| Compound | Space group | System | Theory | Remark | Result | experimental value |
|---|---|---|---|---|---|---|
| Ruddlesden–Popper Sr<sub>2</sub>FeO<sub>3</sub>F | - | AFM, alternating (001) planes | DFT (PBEsol) | - | V/N 13.6 Å3/atom | Sr2FeO3F (P4/nmm): volume 14.05 Å³/atom (293 K, diffraction) |
| Cd<sub>2</sub>Zn<sub>2</sub>S<sub>3</sub>Se | P3m1, #156 | biaxial ε<sub>∥</sub> = +1%, (0001) plane | Stillinger-Weber (force field) | - | V/N 23.1 Å3/atom | - |
| ScIn<sub>2</sub>GaO<sub>6</sub> | R3, #146 | biaxial ε<sub>∥</sub> = +1.5%, (0001) plane | MACE-MPA-0 (machine-learned potential) | - | V/N 12.2 Å3/atom | - |
| potassium chromite (KCrO<sub>2</sub>) | C2/m, #12 | - | DFT (PBEsol) | - | maximum local spin moment 2.597 Bohr magnetons | - |
| sodium nitrite (NaNO<sub>2</sub>) | Imm2, #44 | +0.8% uniaxial strain parallel to [010] | DFT (PBE) | - | lowest optical phonon frequency at Γ (imaginary shown as negative) 126.3 1/cm | - |
| Ag2ZnMnF7 | Imma | - | r2SCAN meta-GGA | - | calculated band gap on the k-point mesh, which may exceed the true gap (0 if below 0.1 eV) 0.34 eV | - |
| rock-salt indium antimonide | - | - | SevenNet-0 (machine-learned potential) | without LO-TO splitting | highest optical phonon frequency at Γ 49 1/cm | InSb (zincblende, F-43m): highest zone-centre phonon 179.6 cm⁻¹ (300 K, polarized micro-Raman) |
| V<sub>2</sub>IrNiSi<sub>2</sub> | R3m, #160 | - | DFT (PBEsol) | - | E<sub>f</sub> -0.47 eV per atom | - |
| TaTiW2 | F-43m | - | SevenNet-0 (machine-learned potential) | - | Hill shear modulus 30.64 GPa; Young's modulus (Voigt–Reuss–Hill average) 88.09 GPa; c<sub>11</sub> 275.7 GPa; c<sub>12</sub> 213.5 GPa; c<sub>44</sub> 30.32 GPa; Hill-averaged Poisson ratio 0.437 | - |
| Y<sub>3</sub>In<sub>2</sub>Al<sub>3</sub>N<sub>8</sub> | Cm, #8 | - | DFT (PBE) | doubtful: it includes the strain energy of another functional's geometry | E<sub>f</sub> -0.81 eV per atom | - |
| ordered Ge<sub>0.75</sub>Si<sub>0.25</sub> | P3m1, #156 | biaxial ε<sub>∥</sub> = -1.5%, (0001) plane | DFT-LDA | - | total energy per atom referenced to zero strain 6.223 meV/atom; mean in-plane normal stress in the tension-positive convention -3.229 GPa | - |
| Bi2O2ClBr | - | sheet | PBEsol+D3 | - | ionization potential 7.17 eV | - |
| BaSr<sub>2</sub>O<sub>3</sub> | P-3m1, #164 | P-3m1 ordering, 17% unlike pairs | DFT (PBEsol) | - | calculated band gap E<sub>g</sub> 2.36 eV | - |
| cubic strontium titanate | Pm-3m, #221 | - | r2SCAN meta-GGA | - | compression modulus 189 GPa | bulk modulus 173.3 GPa (cubic perovskite) |
| h-scandium nitride | - | - | PBE0 | - | calculated band gap E<sub>g</sub> 2.14 eV | ScN (Fm-3m): band gap 0.9 eV |
| zinc-blende aluminum arsenide | - | - | DFT (PBE) | - | E<sub>f</sub> -0.50 eV per atom | formation enthalpy -116.3 kJ/mol (cubic, 298 K) |
| ordered InP<sub>0.75</sub>As<sub>0.25</sub> | Cm, #8 | - | PBE+D3 | - | conduction-band effective mass 0.03 mₑ | - |
| alpha′-NaV<sub>2</sub>O<sub>5</sub> | - | Pmn2₁ symmetry before optimization | DFT (PBEsol) | - | magnetization M 0.12 μB per atom | - |
| CGe4Si7 | Cm | - | DFT-LDA | - | electronic DOS in a window of about ±0.4 eV centered on the Fermi energy 0.101 states/eV per atom | - |
| hafnium silicate (HfSiO<sub>4</sub>) | Cmmm, #65 | - | WC | - | V/N 10.1 Å3/atom | HfSiO4 (I41/amd): volume 10.73 Å³/atom (diffraction) |
| ordered K0.5Li0.5HO | P-4m2 | - | MACE-MPA-0 (machine-learned potential) | doubtful: it relaxed to a cell whose proportions differ from the given one's by over 8% | E<sub>f</sub> -1.34 eV per atom | - |
| Fe<sub>3</sub>Ni<sub>5</sub>Pt<sub>8</sub> | Amm2, #38 | - | EAM (force field) | - | compression modulus 213 GPa | - |
| tetragonal lead titanate | P4mm, #99 | +3% (001) biaxial strain, out-of-plane dimension fixed | r2SCANh | - | calculated E<sub>g</sub>^dir 3.278 eV | - |
| PdAu<sub>4</sub>Cu<sub>3</sub>Sn<sub>4</sub> | C2/m, #12 | +0.8% uniaxial strain parallel to [010] | DFT (PBE) | - | first-shell Cu bond distance (max.) 2.979 angstrom; mean strain normal to the load axis -0.320 % | - |